HSE predicts that yttrium(III) oxide in P-3m1, #164 (fixed La2O3 cell) has a calculated minimum direct band gap of 5.015 eV. In the lab, unstrained Y2O3 (Ia-3) shows a band gap of 5.6 eV (approximate).

r2SCAN+rVV10 gives zinc-blende Si0.5Ge0.5 an atomic volume of 21 A^3/atom.

GGA-PBE predicts that Co2CaCO in Fmmm, #69 (at a pressure of 2 GPa) has an atomic volume of 14 A^3/atom.

LDA predicts that Mn2AsBr in P3m1, #156 has a magnetization M of 0.0 μB per atom.

EAM (force field) gives B2 CoAl in Pm-3m (+1% biaxial strain in the (110) plane) an atomic volume of 11 A^3/atom.

GGA-PBEsol gives ordered Ga0.75Al0.25P in P-4m2, #115 a Debye temperature from elastic wave velocities of 451.4 K.

GGA-PBE predicts that PrCuO2 in R-3m has a density of electronic states g(E) within roughly 0.2 eV on either side of the Fermi level of 1.167 states/eV per atom, an average vF of 0.574 10⁵ m/s, a spin polarization near the Fermi level of 100 % and a maximum site-projected spin moment of 1.903 μB.

r²SCAN predicts that a 2D sheet of VTa3Se8 has a calculated VBM–CBM gap of 0.0 eV.

GGA-PBE predicts that RbH2PO4 in P21/m has a ρ_calc of 2.680 g/cm3, a nearest-neighbor distance averaged over all atoms of 1.464 Å, a unit cell dimension a of 4.936 Å, a lattice constant b of 6.255 Å, a lattice parameter c of 7.619 Å and a β angle of the conventional unit cell of 106.0 °. In experiments on RbH2PO4 (tetragonal, I-42d), the density is 2.8 g/cm³ (single crystal, 298 K).

GGA-PBEsol gives delta′-niobium mononitride in P63/mmc, #194 (under uniaxial strain of +1.6% in the [0001] direction) a calculated VBM–CBM gap of 0.0 eV. Experiment gives unstrained NbN (Fm-3m) a band gap of 0 eV (a metal, no gap).

GGA-PBEsol gives NiRuGe4 in R-3m, #166 (+3% (11-20) biaxial strain) a unit cell dimension a of 4.103 Å, a lattice parameter c of 20.72 Å, a ρ_calc of 7.719 g/cm3, a nearest-neighbor distance averaged over all atoms of 2.476 Å, a smallest first-neighbour distance of nickel of 2.459 Å and a first-shell Ni bond distance (max.) of 2.534 Å.

PBE+D4 gives In2TeSe in R3m a lowest optical phonon frequency at Γ (imaginary shown as negative) of 35.42 cm-1.

GGA-PBE gives ordered Sc0.8Al0.2N in I4/mmm, #139 an atomic volume of 11 A^3/atom.

GGA-PBEsol gives Zr5HfN6 in P-6m2, #187 (+1.2% (10-10) biaxial strain) a calculated VBM–CBM gap of 0.0 eV.

rev-vdW-DF2 gives WSnSe4 in P2/m, #10 an atomic volume of 24 A^3/atom.

MACE-MPA-0 (machine-learned potential) gives Li2TaSbO6 in R-3 an elastic tensor component C44 of 112.1 GPa, a polycrystalline Poisson's ratio ν (Hill average) of 0.216, a vL (polycrystal) of 6.482 km s⁻¹, a speed of sound (shear waves, polycrystal) of 3.903 km s⁻¹ and a Debye temperature from elastic wave velocities of 579.4 K.

GGA-PBEsol predicts that 2H-germanium carbide has an atomic volume of 12 A^3/atom.

GGA-PBE predicts that ZrCuLi2NaSe4 in P-42m, #111 has a calculated minimum direct band gap of 2.339 eV.

SCAN predicts that Sc2YN3 in P-3m1, #164 (remark: doubtful: it includes the strain energy of another functional's geometry) has an energy per atom referenced to the P2/m atomic arrangement of -18.03 meV per atom.

r²SCAN gives TiSiC2 in P3m1, #156 an atomic volume of 12 A^3/atom.

GGA-PBE gives CeAsS in P4/nmm a unit cell dimension a of 3.945 Å, a lattice parameter c of 8.457 Å, a ρ_calc of 6.236 g/cm3 and a nearest-neighbor distance averaged over all atoms of 2.841 Å.

GW (G₀W₀@PBE) predicts that zinc-blende AlP in F-43m has a calculated VBM–CBM gap of 2.4 eV. Experiment gives it a band gap of 2.45 eV (zincblende, 298 K, indirect).

r²SCAN predicts that Fe2TiZrH2 in Amm2, #38 (remark: doubtful) has a magnetization M of 0.4 μB per atom.

rev-vdW-DF2 predicts that In2PBr in P-6m2 has a ρ_calc of 3.990 g/cm3, a nearest-neighbor distance averaged over all atoms of 2.730 Å, a unit cell dimension a of 4.185 Å, a lattice parameter c of 18.69 Å and a mean distance d_avg of the 3 nearest atoms from the P site of 2.490 Å.

GGA-PBE gives Al3GaIn2N6 in P31m, #157 (ordered, space group P31m, 33% unlike pairs) a reciprocal of the direction-averaged inverse hole effective mass of 0.609 m_e and a total energy with respect to the P31m configuration with 67% unlike-atom pairs of 12.25 meV per atom.

r²SCAN gives lead scandium tantalate in P4/mmm, #123 a lowest optical phonon frequency at Γ (imaginary shown as negative) of -145.2 cm-1.

GGA-PBEsol predicts that Al3PAs2 in Imm2, #44 (under uniaxial strain of +1% in the [010] direction) has a static relative permittivity of 11.

RPBE gives RuPt in P4/mmm a density of electronic states g(E) within roughly 0.2 eV on either side of the Fermi level of 1.500 states/eV per atom and an average vF of 4.508 10⁵ m/s.

GGA-PBE gives Ni12V2P7 in P-6, #174 a magnetization M of 0.0 μB per atom.

SevenNet-0 (machine-learned potential) predicts that BaSrPb2O6 in P4/mmm has an atomic volume of 16 A^3/atom.

WC gives Na2Hf3Cl8 in R3m a reciprocal of the direction-averaged inverse hole effective mass of 1.755 m_e.

r2SCAN+rVV10 predicts that Pb2ZrTiO6 in Pmm2 (remark: doubtful) has a reciprocal of the direction-averaged inverse hole effective mass of 0.537 m_e.